Formula; Symmetry; Theory; Remark; Result; expt.
K2CuIn3Se6; C2/c; RPBE; it relaxed far from the starting structure; "lattice constant a 11.887 Å; cell length b 11.925 Å; lattice constant c 22.272 Å; β 97.81 deg"; -
KBH4; P42/nmc; revPBE+D3; -; "lattice constant a 4.670 Å; lattice constant c 6.564 Å"; a = 4.7, c = 6.598 Å (10 K, X-ray powder diffraction)
MnP-type palladium monogermanide; -; BEEF-vdW; -; "lattice constant a 5.939 Å; cell length b 3.555 Å; lattice constant c 6.434 Å"; a = 5.8, b = 3.5 Å (powder, X-ray diffraction, on the paper's own axes)
Tl2TeBr6; P4/mnc; revTPSS; -; "lattice constant a 7.410 Å; lattice constant c 11.112 Å"; a = 7.468, c = 10.682 Å (diffraction)
ureyite (NaCrSi2O6); -; PBE+D3; -; "lattice constant a 9.631 Å; cell length b 8.712 Å; lattice constant c 5.280 Å; β 107.36 deg"; a = 9.567, b = 8.695, c = 5.263 Å (10 K, neutron powder diffraction, on the paper's own axes)
orthorhombic germanium monosulfide; -; LDA; -; "lattice constant a 10.182 Å; cell length b 3.641 Å; lattice constant c 4.092 Å"; a = 10.47, b = 3.64, c = 4.3 Å (295 K, on the paper's own axes)
NdScO3; Pnma; r2SCAN+D4; -; "lattice constant a 5.786 Å; cell length b 8.000 Å; lattice constant c 5.567 Å"; a = 5.777, b = 8.005, c = 5.577 Å (diffraction, on the paper's own axes)
alpha-K2Hg3Sn2S8; -; PBE+D3; -; "lattice constant a 19.607 Å; cell length b 9.915 Å; lattice constant c 8.392 Å"; a = 19.563, b = 9.853, c = 8.467 Å (single crystal, single-crystal X-ray diffraction, on the paper's own axes)